DFT results

The (100) surface plane of ScGaO3 (C2/m) (19.0 Å thin film) was studied in DFT-PBE, where its calculated VBM–CBM gap equals 3.37 eV.
BaSrTiSnO6 (F-43m) was studied in GW (G0W0@PBE), where its calculated VBM–CBM gap equals 4.97 eV.
The (11-20) surface plane of Ta2BP (R-3m) (10.0 Å thin film) was studied in DFT-PBE, where its calculated VBM–CBM gap equals 0.00 eV.
The (100) surface of SrAgSeF (P4/nmm) (8.4 Å film) was studied in HSE06@PBE, where its calculated VBM–CBM gap equals 1.67 eV.
The (100) surface plane of CdSn2O3 (C2/m) (13.7 Å thin film) was studied in vdW-DF-C09, where its calculated VBM–CBM gap equals 1.24 eV.
BiSbSeTe2 (R3m) was studied in HSE06@PBE (remark: doubtful: the gap is so narrow that the bands may be crossed or inverted), where its calculated VBM–CBM gap equals 0.04 eV.
When bulk Sb2Se3 (Pnma) is measured, the band gap is 1.2 eV (300 K). Within PBE+D3, a two-dimensional crystal of antimony selenide (Sb2Se3) (Pnma) (1-layer slab) is found to have a calculated VBM–CBM gap of 0.85 eV.
Within GLLB-SC, ZrNBr (Pmmn) is found to have a calculated VBM–CBM gap of 3.51 eV.
BaSrHfTiO6 (Pmmm) was studied in SCAN, where its calculated VBM–CBM gap equals 2.69 eV.
In experiments on bulk AlSb (phase not stated), the band gap is 1.6 eV (indirect, approximate absorption edge, optical absorption). The (11-20) surface of wurtzite AlSb (P63mc) (4.4 Å film) was studied in HSE06@PBE, where its calculated VBM–CBM gap equals 2.14 eV.
When SnS2 (P63mc) is measured, the band gap is 2.22 eV (4-layer polytype, optical absorption). Within PBE+D3, 4H-tin disulfide is found to have a calculated VBM–CBM gap of 1.29 eV.
Within rVV10, CoPt2Ni (Cmmm) is found to have a calculated VBM–CBM gap of 0.00 eV.
Within DFT-PBE, Fe3Mo (Fm-3m) is found to have a calculated VBM–CBM gap of 0.00 eV.
Within DFT-PBE, a two-dimensional crystal of ordered In0.75Ga0.25Se is found to have a calculated VBM–CBM gap of 1.43 eV.
In the lab, In0.5Ga0.5Sb (alloy, F-43m) shows a band gap of 0.43 eV. Within MS2, CuAu-ordered In0.5Ga0.5Sb (remark: doubtful: so small a gap may close between the k-points) is found to have a calculated VBM–CBM gap of 0.02 eV.
Measurements on SnO (P4/nmm) find an optical gap of 4.2 eV (nanostructure, 1 layer, electron energy-loss onset). A two-dimensional crystal of alpha-tin monoxide (3L) was studied in DFT (LDA), where its calculated VBM–CBM gap equals 0.28 eV.
The (001) surface of WMoSi4 (I41/amd) (7.8 Å film) was studied in DFT-PBE, where its calculated VBM–CBM gap equals 0.00 eV.
Experiment gives bulk CuBr (F-43m) a band gap of 3.07 eV. Within GLLB-SC, the (110) surface plane of γ-copper(I) bromide (F-43m) (6.1 Å thin film) is found to have a calculated VBM–CBM gap of 2.62 eV.
Within HSE06@PBE, a two-dimensional crystal of ordered InSe0.75S0.25 (Pmn21) (1-layer slab) is found to have a calculated VBM–CBM gap of 2.40 eV.
HfGeSi4N8 (I-4) was studied in HSE06@PBE, where its calculated VBM–CBM gap equals 3.89 eV.
Cs2TiCl3Br3 (R3m) was studied in DFT-HSE06, where its calculated VBM–CBM gap equals 2.87 eV.
As measured, CdO (Fm-3m) has an optical gap of 2.29 eV (polycrystal, direct, Burstein-shifted, electron concentration 0.9 to 1.6e20 cm-3, photocurrent quantum yield spectra). Within HSEsol, the (001) surface plane of cadmium oxide (CdO) (P42/mnm) (7.2 Å thin film) is found to have a calculated VBM–CBM gap of 1.76 eV.
Experimentally, bulk TiSi (Pnma) has a band gap of 0 eV (metallic, no gap). Within AM05, the (010) surface plane of titanium monosilicide (TiSi) (Cmmm) (6.3 Å thin film) is found to have a calculated VBM–CBM gap of 0.00 eV.
Within HSE06@PBE, CaSeO4 (I41/a) is found to have a calculated VBM–CBM gap of 5.24 eV.